ZrTi3Co4 (space group P4/mmm) by GGA-PBE → highest spin moment of any atom 0.920 μB
W₂Si₃C₅ (space group I4̄m2, #119), -3% biaxial strain in the (001) plane by r2SCAN+rVV10 (remark: doubtful: the average over energy may be far from the value at the Fermi level itself, and can even change the other way) → electronic density of states near the Fermi level (within about 0.2 eV) 0.379 states/eV per atom
Pb₆OSe₅ (space group C2/m, #12), on the lattice of Pb6OS5 by GGA-PBE (remark: doubtful: the gap is so narrow that the bands may be crossed or inverted) → calculated lowest direct bandgap 0.155 eV
Y₃Ni₁₃B₂ (space group P6/mmm, #191), +1% biaxial strain in the (0001) plane by CHGNet 0.3.0 (machine-learned potential) → elastic strain energy 1.426 meV per atom, mean in-plane stress (negative in compression) 1.698 GPa
LiAsCr₄O₈ (space group I4̄m2, #119), +0.5% biaxial strain in the (001) plane by GGA-PBEsol → magnetization M 0.00 Bohr magnetons per atom
FeCu₃ (space group P4/mmm, #123) by PET-OMat-S (machine-learned potential) → cell volume per atom 11.8 Å³/atom
Li₉Ge₄ (space group P6₃/mmc, #194), +2.25% shear strain between [1-100] and [11-20] by GGA-PBE → average nearest-neighbour interatomic distance 2.604 Å, shortest bond length from Ge to its first coordination sphere 2.417 Å, first-shell Ge bond distance (max.) 3.208 Å
Nb₂O₅ (space group Cmmm, #65) by GGA-PBEsol → calculated band gap 1.48 eV [measured: Nb2O5 (phase not stated): band gap = 3.49 eV]
InSc₅N₆ (space group P6̄m2, #187) by TPSS → effective mass of electrons 0.59 mₑ
21R-SiC (space group R3m), +0.5% biaxial strain in the (11-20) plane by PET-OMAD-S+D3(BJ) (machine-learned potential) → elastic strain energy 0.844 meV per atom, mean in-plane stress (negative in compression) 2.640 GPa
bct Sn (space group I4/mmm), +2.4% biaxial strain in the (110) plane, other dimensions held by DFT-LDA (remark: doubtful) → elastic strain energy 10.99 meV per atom
Ga₃Sb₂P₅ (space group Cm, #8), on the lattice of Ga3Al2P5 by DFT-LDA (remark: doubtful: a control may not isolate what it is meant to, or may not be quite as described) → electronic density of states near the Fermi level (within about 0.2 eV) 0.135 states/eV per atom
raspite (PbWO₄), -0.5% uniaxial strain along [100] by r2SCAN meta-GGA → calculated band gap 2.82 eV [measured: unstrained PbWO4 (P21/c): optical gap = 3.75 eV (6 K, exciton band from reflectance with Kramers-Kronig analysis)]
ScTaGe₂Te₂ (space group P4mm, #99) by RPBE → calculated band gap 0.00 eV
AlB₂N₃ (space group Fmm2, #42), at 1.5 GPa by HSE06@PBE → calculated band gap 3.33 eV
BiSb3Te6, sheet, +1% biaxial strain in its plane by PBEsol+D3(BJ) (remark: doubtful) → hole conductivity effective mass (directional harmonic mean) 0.428 mₑ
Be₂MgZn₂O₅ (space group Cm, #8), +3% biaxial strain in the (001) plane by HSE06@PBE → calculated lowest direct bandgap 4.204 eV
Zr₄Co₇Ge₆ (space group Im3̄m, #229), +3% uniaxial strain along [001] by GGA-PBE → density ρ 8.119 g/cm3, average nearest-neighbour interatomic distance 2.512 Å, shortest bond length from Ge to its first coordination sphere 2.416 Å, first-shell Ge bond distance (max.) 2.895 Å, average lateral strain -0.804 %
LaBi₂ (space group Cmmm, #65) by MS2 → electronic density of states near the Fermi level (within about 0.2 eV) 0.514 states/eV per atom
NaLiNb2O6 (space group R3), +2% biaxial strain in the (11-20) plane, other dimensions held by vdW-DF-C09 → calculated band gap 2.98 eV
Ga2SbAs (space group P3m1), P3m1 order with 12% unlike pairs by GGA-PBEsol → calculated band gap 0.00 eV [measured: GaAs0.5Sb0.5 (alloy, F-43m): band gap = 0.81 eV]
WVO4 (space group Pmma), -1% uniaxial strain along [100] by GGA-PBE → cell parameter a 5.750 Å, b-axis length 3.939 Å, lattice parameter c 9.230 Å, density ρ 4.746 g/cm3, average nearest-neighbour interatomic distance 1.870 Å, shortest bond length from W to its first coordination sphere 1.882 Å
ZnSnSeTe (space group P6̄m2, #187) by rev-vdW-DF2 → heat of formation -0.20 eV/atom
Al₄PAsSb₂ (space group Cm, #8) by GGA-PBEsol → cell volume per atom 25.3 Å³/atom